First-principles data

Within PBEsol, monoclinic MnCoAs<sub>4</sub> [P2/m] ((001) plane strained biaxially by +1%) is found to have a longest distance from As to its first shell of neighbours of 2.532 Å and a strain normal to the (001) plane of -0.369 %.
In experiments on Ag2CrO4 (Pnma), the volume is 13.99 Å³/atom (diffraction). Within MACE-MPA-0 (machine-learned potential), orthorhombic Ag<sub>2</sub>CrO<sub>4</sub> (silver chromate) [Cmcm] is found to have a volume of 14.9 Å³/atom.
rhombohedral GaB<sub>3</sub>SbAs<sub>3</sub> [R3m] was studied in PET-OMat-S (machine-learned potential), where its bulk modulus equals 95 GPa.
rhombohedral ScInGa<sub>2</sub>O<sub>6</sub> [R3] was studied in PBE, where its elastic Debye temperature equals 528.6 K.
GeSi5 [P3m1] (at 3 GPa) was studied in Tersoff (force field) (remark: without LO-TO splitting), where its top optical phonon equals 547 cm-1.
TiTaC [R3m] was studied in PBEsol, where its energy of formation equals -0.63 eV/atom.
Within PET-MAD-S 1.6 (machine-learned potential), rhombohedral GaInPSb [R3m] (+0.8% [0001] uniaxial strain) is found to have a lowest optical phonon at the zone centre (negative if imaginary) of 52.72 cm⁻¹.
Within PBEsol, tetragonal Ca<sub>2</sub>AlTaO<sub>6</sub> [P4/mmm] is found to have an energy of formation of -3.11 eV/atom.
orthorhombic TiV<sub>2</sub>WN<sub>4</sub> [Pmm2] ((001) plane strained biaxially by +1.6%) was studied in PBE, where its longest distance from W to its first shell of neighbours equals 2.143 Å and its strain normal to the (001) plane equals -0.770 %.
Within MACE-MPA-0 (machine-learned potential), orthorhombic Ga<sub>2</sub>NAs [Pmn2<sub>1</sub>] is found to have an energy of formation of -0.19 eV/atom.
trigonal Si<sub>2</sub>CGe [P3m1] ((0001) plane strained biaxially by +3%) was studied in GFN1-xTB (tight binding), where its volume equals 18.4 Å³/atom.
Within PET-OMat-S (machine-learned potential), Ni2In-type dicobalt germanide is found to have a volume of 11.6 Å³/atom.